crystal, space group, case, expt., method, remark, result
KNaTeBr6, P312, -, -, r²SCAN, -, a-axis length 7.363 angstrom; length of lattice vector c 7.019 angstrom; ρ_calc 3.372 g/cm3; mean nearest-neighbor separation 2.816 angstrom; shortest Br–neighbor distance in the first coordination shell 2.729 angstrom; d_max from Br to its first coordination shell 3.307 angstrom
LaRuC2, Cmcm, -, -, PET-OMat-S (machine-learned potential), without LO-TO splitting, highest phonon wavenumber at q = 0 (without LO–TO splitting) 1256 1/cm
Ag2IrCuAl2, F222, -, -, r2SCAN+SOC, -, calculated band-gap energy 0.0 eV
alpha-titanium, -, "+4.5% shear, axes [11-20] and [1-100]", "unstrained Ti (P63/mmc): band gap = 0 eV (a metal, no gap)", TM, -, calculated band-gap energy 0.0 eV
V2Se, P4/nmm, -, -, rev-vdW-DF2, -, atomic volume 16 A^3/atom
ordered Mg0.25Zn0.75O, P-4m2, -, "Mg0.25Zn0.75O (alloy, wurtzite, P63mc): band gap = 3.8 eV (film, 300 K, optical absorption)", HSE06, -, calculated band-gap energy 2.9 eV
Sr2CuGe, Amm2, -, -, WC, doubtful: it includes the strain energy of another functional's geometry, formation energy per atom -0.4 eV per atom
CsRbK2ZnP2, R3m, -, -, LDA, -, bulk modulus B 19 GPa